First-principles data

At the AM05 level, MnZr2MoB8 (space group Pmmm) (remark: doubtful: it includes the strain energy of another functional's geometry) shows a formation energy of -0.72 eV atom⁻¹.
According to PBEsol, the lanthanum yttrium aluminum oxide La2YAlO6 (space group P3m1) has an average electron effective mass of 0.60 mₑ.
At the LDA level, the indium gallium phosphide InGaP2 (space group P-4m2) (in the unit cell of InGaAs2) (remark: without LO-TO splitting) shows a maximum zone-center phonon frequency (no LO-TO splitting) of 299 1/cm. In experiments on unstrained InGaP2 (alloy, F-43m), the highest zone-centre phonon is 372 cm⁻¹ (infrared transmission).
According to PET-OMat-S (machine-learned potential), the gallium aluminum arsenide Ga3AlAs4 (space group P-4m2) (biaxially strained by +2% in the (001) plane, cell otherwise fixed) has a strain energy Es of 7.995 meV atom⁻¹ and a mean in-plane stress (negative in compression) of 2.582 GPa.